First-principles data

Task: estimate the DFT-HSE06 result for titanium dioxide in No. 137 (in the unit cell of HfO$_2$).
Answer: calculated band gap 3.1 eV
Experiment gives unstrained TiO2 (phase not stated) a band gap of 3.0 eV (298 K).

Task: estimate the r2SCAN+D3(BJ) result for Na$_5$FBr$_4$ in No. 139.
Answer: calculated band gap 4.1 eV

Q: What does PBE+D3(BJ) give for MoSSe in P63mc (+2.25% biaxial strain in the (0001) plane)?
A: The calculated band gap is 0.6 eV.
When MoSSe (P3m1) is measured, the optical gap is 1.68 eV (film, 1 layer, photoluminescence).

Task: estimate the DFT-PBEsol result for ordered Sn$_{0.5}$Ge$_{0.5}$ in No. 6 (strained +3.38% in shear between [010] and [001]).
Answer: calculated band gap 0.0 eV

Q: What does DFT-PBEsol give for InAlO3 in R32?
A: The calculated band gap is 2.5 eV.

Task: estimate the DFT-PBE result for Ga$_3$P$_2$N in No. 9.
Answer: calculated band gap 0.9 eV

Task: estimate the DFT-r2SCAN result for ordered Mg$_{0.5}$Zn$_{0.5}$S$_{0.75}$Se$_{0.25}$ in No. 156.
Answer: calculated band gap 2.4 eV

Task: estimate the HSE06@PBE result for magnesite (magnesium carbonate) in No. 167.
Answer: calculated band gap 7.2 eV